Simulation summary

Task: estimate the r²SCAN result for tin at the magnesium position (Sn_Mg) in Ag₄Al₂Mg (space group R3̄m, #166) (on 1 of 4 sublattice sites).
Answer: unit-cell edge length a 4.497 Å, c-axis length 21.74 Å, avg. dopant–NN distance (14 neighbors) 3.038 Å and change in average atomic volume 2.763 %

Task: estimate the rVV10 result for Nb2MoVS8 (space group Pmm2).
Answer: unit-cell edge length a 3.307 Å, b-axis length 12.21 Å and c-axis length 5.723 Å

Q: What does PBEsol give for Cu₂Ge₂U (space group I4/mmm, #139)?
A: The unit-cell edge length a is 3.972 Å, the c-axis length is 10.28 Å, the density is 10.45 g/cc, the average nearest-neighbor distance ⟨d_NN⟩ is 2.531 Å and the closest atom–atom distance is 2.397 Å.
In the lab, it shows a = 4.063, c = 10.229 Å (polycrystal, X-ray powder diffraction).

Q: What does r²SCAN give for c-Zr3N4 (space group I-43d)?
A: The unit-cell edge length a is 6.777 Å.
In the lab, it shows a = 6.74 Å (diffraction).

Task: estimate the r²SCAN result for a freestanding sheet of HSe₂Y.
Answer: unit-cell edge length a 4.176 Å, b-axis length 5.635 Å and separation of the outermost nuclei along the surface normal 6.718 Å

Task: estimate the r²SCAN result for zirconium at the calcium position (Zr_Ca) in CaLa₂Mg (space group P4/mmm, #123) (on 1 of 8 sublattice sites).
Answer: unit-cell edge length a 4.054 Å, c-axis length 8.515 Å, avg. dopant–NN distance (14 neighbors) 3.816 Å and change in average atomic volume -2.649 %

Q: What does r²SCAN give for Al₅As₈BGa₂ (space group Fmm2, #42)?
A: The unit-cell edge length a is 7.879 Å, the b-axis length is 15.76 Å and the c-axis length is 11.10 Å.

Q: What does r²SCAN give for gallium at the silicon position (Ga_Si) (site 4 of 5) in C₆MoSi₅ (space group P3m1, #156) (on 1 of 20 sublattice sites)?
A: The unit-cell edge length a is 3.101 Å, the c-axis length is 15.62 Å, the avg. dopant–NN distance (4 neighbors) is 1.990 Å and the change in average atomic volume is 0.806 %.